Sn2Se3 (R-3m); r²SCAN+rVV10; mean atomic volume: 26.0 Å³/atom
FrCuPuS3 (Cmcm); r²SCAN+rVV10; mean atomic volume: 26.5 Å³/atom
monoclinic Br2 Ge1 I1 Tl1 (Cm); r²SCAN+rVV10; mean atomic volume: 36.0 Å³/atom
orthorhombic Mn4RhPd3 intermetallic (Pmmm); DFT (r2SCAN); mean atomic volume: 14.5 Å³/atom
cubic sodium silver bromide Na6AgBr8 (Fm-3m); r²SCAN+rVV10; mean atomic volume: 26.7 Å³/atom
tetragonal lanthanum yttrium arsenide La2YAs3 (I4/mmm); r²SCAN+rVV10; mean atomic volume: 27.9 Å³/atom
monoclinic cadmium indium fluoride CdIn2F8 (C2/m); DFT (r2SCAN); mean atomic volume: 14.2 Å³/atom
monoclinic AgAu3Ga2 intermetallic (C2/c); DFT (r2SCAN); mean atomic volume: 17.9 Å³/atom
hexagonal ZrCu3Zn2 intermetallic (P63/mmc); DFT (r2SCAN); mean atomic volume: 14.2 Å³/atom
hexagonal CeCuSn intermetallic (P63/mmc); DFT (r2SCAN); mean atomic volume: 24.4 Å³/atom [lab value: volume 23.84 Å³/atom (diffraction)]
triclinic silver tin selenide Ag14Sn2Se9 (P-1); DFT (r2SCAN); mean atomic volume: 23.4 Å³/atom
orthorhombic Pd5In6 intermetallic (Immm); DFT (r2SCAN); mean atomic volume: 18.6 Å³/atom